2H-InAs by CHGNet 0.3.0 (machine-learned potential) → B0 33 GPa [expt.: InAs (F-43m): bulk modulus 58 GPa]
Ga4AlAs5 (Cm) by GFN1-xTB (tight binding) → B0 56 GPa
BiSbSTe2 (R3m) by LDA → B0 40 GPa
Cd5S4Se (Cm) by PET-OMAD-S (machine-learned potential) → B0 59 GPa
TaNb3As2Bi2 (Pmm2) by PET-OMat-S (machine-learned potential) → B0 134 GPa
Al3BSb2As2 (Pmm2) by SevenNet-l3i5 (machine-learned potential) → B0 61 GPa
TiFe2CaO6 (R3) by MACE-MPA-0 (machine-learned potential) → B0 155 GPa
ScCuSTe (Pmm2) by GGA-PBEsol → B0 59 GPa
MoW2Si6 (C222) by PET-OMAD-S+D3(BJ) (machine-learned potential) → B0 228 GPa
Zr4W3N7 (C2/m) by PET-MAD-S 1.6 (machine-learned potential) → B0 205 GPa
AlSc3Si (Pm-3m) by GGA-PBE → B0 62 GPa
TiN (Fm-3m), cell parameters taken from ScN by GGA-PBEsol → B0 129 GPa [expt.: unstrained TiN (Fm-3m): bulk modulus 277 GPa]
Co3Rh (R-3m) by MACE-MPA-0 (machine-learned potential) → B0 210 GPa
Al5NP2As2 (R3m) by PET-OMAD-S (machine-learned potential) → B0 85 GPa
Pt2Ca (Fd-3m), cell parameters taken from CaAl2 by r²SCAN → B0 74 GPa
InTlCd4Sr2 (R-3m) by PET-OMAD-S (machine-learned potential) → B0 36 GPa
rock-salt InN (Fm-3m) by GFN1-xTB (tight binding) → B0 123 GPa [expt.: bulk modulus 170 GPa (rocksalt)]
NbTi3N4 (Cmmm) by GGA-PBEsol → B0 309 GPa
ScLiF4 (R-3m) by SevenNet-0 (machine-learned potential) → B0 59 GPa
ScLuO3 (C2/m) by MACE-MPA-0+D3(BJ) (machine-learned potential) → B0 149 GPa
cubic SnBaO3 (Pm-3m), P4mm before relaxation by GGA-PBE → B0 119 GPa [expt.: bulk modulus 145.87 GPa (cubic, ceramic, 298 K, about 95% dense, derived from measured E and G)]
Ta3Te4 (C2/m) by PET-OMat-S (machine-learned potential) → B0 75 GPa
Mg3ZnO4 (Pm-3m) by GGA-PBE → B0 156 GPa
KNi2Hg9 (P6/mmm) by MACE-MPA-0 (machine-learned potential) → B0 28 GPa